Computed values

Crystal  Space group  System  Theory  Volume [Å³ per atom]  measured
orthorhombic As1 Cu1 Pt1 S2  Cmc2_1  uniaxially strained by -1.2% along [010]  PET-MAD-S 1.6 (machine-learned potential)  17.5  unstrained As1 Cu1 Pt1 S2 (Cmc21): volume = 17.45 Å³/atom (diffraction)
monoclinic ordered Sc0.6Al0.4N  C2/m  (100) biaxial strain, ε = -3%  PET-MAD-S 1.6 (machine-learned potential)  9.7  -
trigonal ordered Cd0.5Hg0.5S  P3m1  -  SevenNet-l3i5 (machine-learned potential)  26.7  -
rhombohedral F2 I2 Na1 Y1  R3m  -  SevenNet-l3i5+D3(BJ) (machine-learned potential)  25.4  -
W2Mo2S5Se3  P3m1  -  PBE+D3(BJ)  18.2  -
trigonal Ge5 Si1  P3m1  -  r2SCAN  22.3  -
Co4TaZrSi4  C2/m  -  MACE-MPA-0 (machine-learned potential)  13.0  -
orthorhombic As1 Ca3 P1  Pmm2  -  PBEsol  31.5  -
zinc-blende GaN  -  (110) biaxial strain, ε = +3%  r²SCAN+D4  11.8  unstrained GaN (P63mc): volume = 11.52 Å³/atom (diffraction)
cubic Mg4 N4 Re1  P-43m  (001) biaxial strain, ε = +3%  MACE-MPA-0 (machine-learned potential)  13.4  -
cubic Al3 Co1  Pm-3m  uniaxially strained by -3% along [111]  PBE  13.5  -
LiAgCl2  Pmn21  -  SevenNet-0 (machine-learned potential)  24.5  -